DFT results

Ga₄N₂PAs (space group P3m1) (P3m1 chemical order, 10% hetero-pairs) was studied in HSE06 (remark: doubtful: it includes the strain energy of another functional's geometry), where its energy relative to the P3m1 order with 40% unlike pairs equals -24.46 meV/atom.
sudovikovite (platinum diselenide) was studied in r2SCAN-L, where its density of states within about 0.2 eV of the Fermi level equals 0.165 states/eV per atom and its mean Fermi velocity equals 3.259 10⁵ m/s.
Within HSE06+D3, urea (CH₄N₂O) (space group P4̄2₁m) (2 GPa) is found to have a lattice constant a of 5.306 Å, a lattice constant c of 4.622 Å, a density of 1.533 g/cm³, a mean distance to the nearest neighbour of 1.075 Å, a shortest distance from O to its first shell of neighbours of 1.268 Å and a longest distance from O to its first shell of neighbours of 1.268 Å. Measurements on CH4N2O (P-421m) at ambient pressure find a = 5.661, c = 4.712 Å (diffraction).
Within BEEF-vdW, TiSTe (space group Aem2) is found to have a theoretical band gap of 0.00 eV.